First-principles data

WC-type molybdenum phosphide, under +3.6% shear between [11-20] and [0001] by optB88-vdW (remark: without LO-TO splitting) → highest zone-center phonon frequency 417 cm⁻¹ [expt.: unstrained MoP (P-6m2): highest zone-centre phonon 409 cm⁻¹ (single crystal, Raman at room temperature)]